Within DFT-r2SCAN, rhombohedral Nb7HfBaRb7O24 (R3m) is found to have a bulk elastic modulus of 115 GPa.
cubic Au3PdMg4 (Im-3m) was studied in DFT-r2SCAN, where its bulk elastic modulus equals 96 GPa.
Within DFT-r2SCAN, tetragonal ZrSiO4 (I41/amd) is found to have a bulk elastic modulus of 226 GPa. Measurements on ZrSiO4 (I41/amd) find a bulk modulus of 227 GPa (zircon, tetragonal, single crystal, high-pressure single-crystal XRD).
Within r2SCAN+rVV10, tetragonal GaAgGeSiP4 (I-4) is found to have a bulk elastic modulus of 91 GPa.
Within r2SCAN+rVV10, tetragonal Ga4Sb3As (I-42m) is found to have a bulk elastic modulus of 60 GPa.
orthorhombic MgNd2O3 (Immm) was studied in DFT-PBEsol, where its bulk elastic modulus equals 135 GPa.
tetragonal ScSiSe (P4/nmm) was studied in DFT-r2SCAN, where its bulk elastic modulus equals 84 GPa.
orthorhombic Be2GeS4 (Pmn21) was studied in DFT-r2SCAN, where its bulk elastic modulus equals 58 GPa.